r²SCAN run on KB3S5 in P1 (remark: without LO-TO splitting) finished: highest optical phonon frequency at Γ = 967 cm⁻¹
GGA-PBEsol run on Ca2AsI in R-3m, on the lattice of Ca2PI (remark: without LO-TO splitting) finished: highest optical phonon frequency at Γ = 242 cm⁻¹
GGA-PBEsol run on zinc-blende cadmium monosulfide, shear strain of +4.5% between the [110] and [001] directions (remark: without LO-TO splitting) finished: highest optical phonon frequency at Γ = 233 cm⁻¹; vs lab value: CdS (F-43m): highest zone-centre phonon = 246 cm⁻¹ (film, 4.1 nm, 100 K, in situ resonant Raman)
MACE-MPA-0 (machine-learned potential) run on DyMn2Si2 in I4/mmm (remark: without LO-TO splitting) finished: highest optical phonon frequency at Γ = 349 cm⁻¹
PET-OMAD-S (machine-learned potential) run on CdHg3ZnSe5 in Imm2, under an applied pressure of 4 GPa (remark: without LO-TO splitting) finished: highest optical phonon frequency at Γ = 227 cm⁻¹
HSE run on FrRbAg2Te2 in P-3m1 (remark: without LO-TO splitting) finished: highest optical phonon frequency at Γ = 127 cm⁻¹
GGA-PBEsol run on V2Ag3 in I4/mmm (remark: without LO-TO splitting) finished: highest optical phonon frequency at Γ = 237 cm⁻¹
r²SCAN run on SnGeSeTe in R3m, under an applied pressure of 1.5 GPa (remark: without LO-TO splitting) finished: highest optical phonon frequency at Γ = 178 cm⁻¹
GGA-PBEsol run on CrSnO4 in P2_13 (remark: without LO-TO splitting) finished: highest optical phonon frequency at Γ = 910 cm⁻¹
SevenNet-l3i5 (machine-learned potential) run on CaRuNiGa2 in I-4m2 (remark: without LO-TO splitting) finished: highest optical phonon frequency at Γ = 262 cm⁻¹
GGA-PBEsol run on CsBr2 in C2/m (remark: without LO-TO splitting) finished: highest optical phonon frequency at Γ = 222 cm⁻¹
CAM-B3LYP run on AgZnSO4F in C2/c (remark: without LO-TO splitting) finished: highest optical phonon frequency at Γ = 1140 cm⁻¹